First-principles data

OFR2 predicts that Ru2NiGa3 [P4/mmm] has a density of states within about 0.4 eV of the Fermi level of 0.592 states/eV per atom.
HSE12s gives Sr2AgAuCu2Si4 [C222] a density of states within about 0.4 eV of the Fermi level of 0.270 states/eV per atom, a shear modulus (Hill average) of 50.21 GPa, a Young's modulus (Hill average) of 125.1 GPa, a highest zone-centre vibration of the computed cell of 393.6 cm⁻¹, an energy of mixing from SrAuCuSi2 and SrAgCuSi2 in the I-4m2 structure of -1.168 meV/atom and a Poisson's ratio (Hill average) of 0.246.
r2SCAN meta-GGA predicts that Ni4MnCu3 [Fmm2] has a density of states within about 0.4 eV of the Fermi level of 0.754 states/eV per atom, a spin polarisation near the Fermi level of -55.87 %, a highest zone-centre vibration of the computed cell of 285.7 cm⁻¹ and a largest spin moment on one atom of 3.772 μB.
WC gives Ni2PtB3 [C2/m] a density of states within about 0.4 eV of the Fermi level of 0.272 states/eV per atom.
AM05 gives Pd2CuZn [Cmmm] a density of states within about 0.4 eV of the Fermi level of 0.231 states/eV per atom.
DFT (PBEsol) gives Ti2VC3 [P4/mmm] a density of states within about 0.4 eV of the Fermi level of 0.342 states/eV per atom.
optB88-vdW gives Ta3As5 [Cmcm] (remark: doubtful: this method may have relaxed the cell to another structure than the given one) a density of states within about 0.4 eV of the Fermi level of 0.569 states/eV per atom.
DFT-LDA gives BaMgCdSb2 [F222] a density of states within about 0.4 eV of the Fermi level of 0.087 states/eV per atom.
rVV10 gives NbSe2 [P63/mmc] a density of states within about 0.4 eV of the Fermi level of 0.650 states/eV per atom.
DFT (PBEsol) gives Ti4MoNi [P4/mmm] a density of states within about 0.4 eV of the Fermi level of 1.350 states/eV per atom.
optB86b-vdW gives In3B4P4As3 [R3m] a density of states within about 0.4 eV of the Fermi level of 0.192 states/eV per atom.
TM predicts that palladium monosilicide [P4/nmm] has a density of states within about 0.4 eV of the Fermi level of 0.270 states/eV per atom.
BEEF-vdW gives silicon sesquitelluride [P-31m] a density of states within about 0.4 eV of the Fermi level of 0.333 states/eV per atom and a highest zone-centre vibration of the computed cell of 471.0 cm⁻¹.
r2SCAN meta-GGA gives Ti2PtNiSi2 [Pmn2_1] (remark: doubtful: the average over energy may be far from the value at the Fermi level itself, and can even change the other way) a density of states within about 0.4 eV of the Fermi level of 0.421 states/eV per atom.
DFT (PBEsol) predicts that Cu4O3 [I4_1/amd] has a density of states within about 0.4 eV of the Fermi level of 0.444 states/eV per atom, a spin polarisation near the Fermi level of 3.57 % and a largest spin moment on one atom of 0.260 μB. Experimentally, it has an ordered moment of 0.46 μB (single crystal, for Cu, single-crystal neutron diffraction).
HSE12s gives LaCuZn2Ge [Fmm2] a density of states within about 0.4 eV of the Fermi level of 0.338 states/eV per atom.